| crystal | symmetry | case | method | remark | net magnetization [μB/atom] | measured |
|---|---|---|---|---|---|---|
| TiAl | Fd-3m, No. 227 | - | PBEsol | - | 0.57 | - |
| Ni4Mn3Cu | Fmm2 | - | LDA | - | 1.40 | - |
| Y2Co4SiGeAs2 | Amm2, No. 38 | - | r2SCAN | - | 0.30 | - |
| CrFe5Ir2N2 | I4/mmm | - | r2SCAN | doubtful: two programs disagree under PBEsol | 1.27 | - |
| FeCo2AlC | P4/mmm, No. 123 | (100) biaxial strain, ε_∥ = +2%, ε_⊥ = 0 | HSE06 | - | 1.01 | - |
| ZrFe4Au | F-43m, No. 216 | - | HSE06 | - | 1.69 | - |
| alpha-O | - | at a pressure of 3 GPa | LDA | - | 1.00 | - |
| FeRh4Ge3 | P4/mmm, No. 123 | cell parameters taken from FeCo4Ge3 | r2SCAN | - | 0.48 | - |
| Ru2Co2PtNi | P4/mmm, No. 123 | - | HSEsol | - | 1.21 | - |
| Sr2MnSnO6 | I4/m, No. 87 | (001) biaxial strain, ε_∥ = +2.4%, ε_⊥ = 0 | PBEsol | - | 0.30 | - |
| FePdPt2 | P4/mmm | -1.5% uniaxial strain along [110] | r2SCAN | - | 1.15 | - |
| HfNi5 | Cmmm, No. 65 | cell parameters taken from HfPd5 | HSE06 | - | 0.64 | - |
| Mn2NiMoO6 | R3, No. 146 | - | PBEsol | - | 0.69 | - |
| Na2MnSnS4 | I-4, No. 82 | +2% isotropic strain within the (001) plane | SCAN+rVV10 | - | 0.00 | - |
| HfCo2Ga | Fm-3m, No. 225 | - | SOGGA | - | 0.25 | saturation moment per atom 0.15 μB |
| NiPSe3 | C2/m, No. 12 | (001) biaxial strain, ε_∥ = +3.6%, ε_⊥ = 0 | HSE12s | not the ground state | 0.40 | - |